DFT results

When zinc-blende AlAs [F-43m] is calculated with MACE-MPA-0+D3(BJ) (machine-learned potential), the volume is 23 Å³/atom. As measured, AlAs (F-43m) has a volume of 22.67 Å³/atom (diffraction).
When CaZn3O4 [P3m1] is calculated with SevenNet-l3i5 (machine-learned potential) (remark: without LO-TO splitting), the highest zone-center phonon frequency is 577 cm-1.
When YTaTe4 [P-6m2] (at a pressure of 1.5 GPa) is calculated with GGA-PBEsol, the density of states within about 0.2 eV of the Fermi level is 0.936 states/eV per atom.
We ran GGA-PBE on RbNaTa2O6 [P4/mmm] and found that its volume is 13 Å³/atom.
We ran PBE+D3(BJ) on TaMo3S7Te [Cm] (-0.5% biaxial strain in the (100) plane) and found that its density of states within about 0.4 eV of the Fermi level is 0.264 states/eV per atom, its energy relative to the unstrained cell is 0.816 meV/atom and its mean in-plane stress, positive in tension is -1.230 GPa.
When Na3Cl2Br [P-6m2] ((0001) plane strained biaxially by -1.5%) is calculated with PW91, the volume is 24 Å³/atom.
When Nb2MoRu9 [P4/mmm] (at 6 GPa) is calculated with GGA-PBE, the calculated band gap is 0.0 eV.
When YAl2N3 [Cmc2_1] (uniaxially strained by +1% along [010]) is calculated with GGA-PBEsol, the lattice constant a is 10.08 Å, the lattice constant b is 5.805 Å, the lattice constant c is 5.092 Å, the density is 4.121 g/cm³, the mean distance to the nearest neighbour is 1.951 Å and the shortest distance from Y to its first shell of neighbours is 2.250 Å.